Computed values

Calculations on Ca2ZrO4 in Pbam with r2SCAN yield an E_f of -3.5 eV per atom.
Calculations on In₃Sr₄Ge in Amm2, orthorhombic with r2SCAN yield a maximum local magnetic moment of 0.10 Bohr magnetons, a magnetization of 0.00 T, a magnitude of the spin polarization at the Fermi level of 0.00 % and an energy gain of the FM state over the most stable alternative spin configuration of -15 meV per magnetic atom.
Calculations on the Ta₂ZrC₃(011̄2) surface in P3̄m1, trigonal with r2SCAN yield a surface energy per unit area of 1.7 J m-2.
With r²SCAN+U, we obtain for CuK₄TeO₆ in P1̄, triclinic a highest Γ-point phonon frequency without LO–TO splitting of 636 cm⁻¹, a strongest IR peak intensity normalized to the sum of all IR intensities of 15 %, a maximum IR mode intensity of 760 km/mol per formula unit and a summed intensity of all IR-active modes per unit volume of 28.69 km/mol per Å³.
Calculations on CrCuTeO₆ in P4₂nm, tetragonal (temperature: 300) with HSE06 (remark: without scattering by spins) yield a HSE06 BTE lattice thermal conductivity κL in the best-conducting direction at room temperature of 33.84 W/mK, a κL,avg (300 K, isotopically pure, BTE, HSE06) of 30.12 W/mK, a lattice contribution to the a-axis thermal conductivity at room temperature (HSE06 + BTE) of 26.82 W/mK, a phononic thermal conductivity κph parallel to the crystallographic b axis at room temperature from the BTE at the HSE06 level of 26.82 W/mK and a BTE-predicted c-direction phonon thermal conductivity κph at room temperature in HSE06 of 33.84 W/mK.
With r2SCAN, we obtain for InS in Pnnm, orthorhombic a V/N of 25 Å3/atom. When it is measured, the volume is 23.29 Å³/atom (diffraction).
Calculations on WFe₂O₆ in Pbcn, orthorhombic with r²SCAN+U, with HSE06's ε∞ yield a max. Gamma-point phonon frequency (incl. LO/TO splitting) of 848 cm⁻¹.
With r2SCAN, we obtain for the (101) surface of SnSi3 in P-4m2 (remark: may be polar) a surface energy per unit area of 1.1 J m-2.
Calculations on MoSn₂O₆ in P4₂/mnm, tetragonal with HSEsol yield an E_f of -1.8 eV per atom.
Calculations on MoPt in P4/mmm with r2SCAN yield an E_f of -0.3 eV per atom.
Calculations on pseudocubic Si₃P₄ in P4̄3m, cubic with r2SCAN yield a V/N of 19 Å3/atom.
Calculations on SnCu₂Rb₂Te₄ in C2/c, monoclinic with HSE06 yield a calculated energy gap of 1.3 eV.